## tetragonal Ca₂MgSi₂O₇ (P-42₁m)
LDA results
incompressibility: 102 GPa
experiment: bulk modulus 93.5 GPa (powder, synchrotron X-ray diffraction)

## alpha-quartz-type GaAsO₄ (P3₁21)
RPBE results
incompressibility: 34 GPa

## alpha-BiB₃O₆
GGA-PBE results
remark: it relaxed far from the starting structure
incompressibility: 48 GPa
experiment: bulk modulus 38 GPa (high-pressure powder XRD)

## orthorhombic BaZnF₄ (Cmc2₁)
vdW-DF3-opt2, Reuss's bound, as under hydrostatic pressure results
incompressibility: 54 GPa